technetium osmium carbide Tc₂OsC (P-6m2) by r²SCAN => formation energy -0.1 eV/atom
tantalum hydride Ta₂H₃ (R-3c), (01-18) slab by r²SCAN => work function 4.0 eV
lutetium vanadate (I4₁/amd), temperature: 300, grain: 50 by Boltzmann equation in PET-MAD, on a structure that the potential relaxed and DFT didn't => share of the lattice thermal conductivity that is tunnelling between modes at 300 K by the Boltzmann equation in a learned potential 5.78 %, share of the heat-carrying phonons' scattering that is by four-phonon collisions at 300 K by the Boltzmann equation in a learned potential 6.9 %, free path beyond which half of the heat is carried at 300 K by the Boltzmann equation in a learned potential 25.4 nm, lattice thermal conductivity along a at 300 K by the Boltzmann equation in a learned potential 5.77 W/(m K), lattice thermal conductivity along b at 300 K by the Boltzmann equation in a learned potential 5.77 W/(m K), lattice thermal conductivity along c at 300 K by the Boltzmann equation in a learned potential 8.35 W/(m K) [measured: thermal conductivity = 7.5 W/(m K) (single crystal, along a, undoped, approximate literature average), thermal conductivity = 8 W/(m K) (single crystal, along c, undoped, approximate literature average)]
yttrium silver gold telluride Y₃Ag₂AuTe₆ (P31m), temperature: 900, bands: hse06, carriers: holes, doping: 19 by perturbation theory (r²SCAN) => electronic permittivity, as AMSET was given it 9.7
zirconium nitride Zr₃N₂ (R-3m), spin-orbit: if heavy by phonons alone in r²SCAN, at 300 K => phonon-limited resistivity at 300 K in r2SCAN, with any correction for spin-orbit coupling 58.56 μΩ cm, mean free path of electrons at 300 K in r2SCAN, with any correction for spin-orbit coupling 4.5 nm
strontium platinum arsenide Sr₄PtAs₂ (I-42d) by r²SCAN+rVV10 => shear modulus 25 GPa, Young's modulus 63 GPa
CdBe4Se5 (I-4m2) by HSE06 => calculated band gap 3.3 eV
2H-copper(I) chromite by r²SCAN+U => volume 11 Å³/atom [measured: volume = 10.92 Å³/atom (diffraction)]
barium carbide BaC (C2/m) by r²SCAN => bulk modulus 17 GPa
AlWSi2ON4F (R3m) by r²SCAN => calculated band gap 2.2 eV
Cl₂FGaO₃S (P-1) by r²SCAN+rVV10 => calculated band gap 4.8 eV
chalcopyrite zinc germanium diarsenide (I-42d), temperature: 300 by r²SCAN+rVV10 => lattice thermal conductivity in its best direction at 300 K by the Boltzmann equation in r2SCAN 21.14 W/(m K), mean lattice thermal conductivity with one isotope of each element at 300 K by the Boltzmann equation in r2SCAN 21.16 W/(m K), share of the heat-carrying phonons' scattering that is by four-phonon collisions at 300 K by the Boltzmann equation in r2SCAN 8.8 %, free path beyond which half of the heat is carried at 300 K by the Boltzmann equation in r2SCAN 242.3 nm, lattice thermal conductivity along a at 300 K by the Boltzmann equation in r2SCAN 20.26 W/(m K), lattice thermal conductivity along b at 300 K by the Boltzmann equation in r2SCAN 20.26 W/(m K) [measured: thermal conductivity = 0.11 W/(cm K) (300 K)]
GaAl3N4 (P-43m) by r²SCAN => shear modulus 126 GPa, Young's modulus 315 GPa
Al₁₆As₁₅Si (I-43m) by r²SCAN, Reuss's bound at 300 K => Reuss bulk modulus at 300 K by r2SCAN 73.1 GPa
mercury aluminum telluride HgAl₂Te₄ (Pc), (110) slab by r²SCAN+rVV10 => surface energy 0.5 J/m2
orthorhombic perovskite calcium titanium oxide by r²SCANh => electronic permittivity 5.23, lowest optical vibration at Γ 4 cm⁻¹, highest vibration at Γ, with the longitudinal shift 832 cm⁻¹ [measured: electronic permittivity = 5.7 (single crystal, infrared reflectivity fit)]
BF₆P (P2₁3), (210) slab by r²SCAN+rVV10 => surface energy 0.0 J/m2
AgAs₂AuTe₂ (C2) by strained cells' levels (r²SCAN, without spin-orbit coupling) => holes' deformation potential 2.7 eV
zirconium aluminum carbide Zr₄Al₂C₅ (P-3m1) by r²SCAN => density 5.75 g/cm³, energy above competing phases 64 meV/atom, cohesive energy 6.93 eV/atom, states at Fermi level 0.29 per eV per atom
KLi2YP2 (P-3m1) by HSE06 with spin-orbit coupling where it matters, at 300 K => density-of-states mass of the electrons in HSE06 4.01 mₑ
intermetallic LaMg₇Al₅ (Imm2), (001) slab by r²SCAN => surface energy 0.8 J/m2
GeO₆Pb₂ (P321) by HSE06 => calculated band gap 0.8 eV
magnesium titanium tantalum nitride MgTiTaN₃ (P-6m2) by r²SCAN => magnetic moment 0.0 μB/atom
LaRu2RhB2 (Pmma) by r²SCAN => volume 14 Å³/atom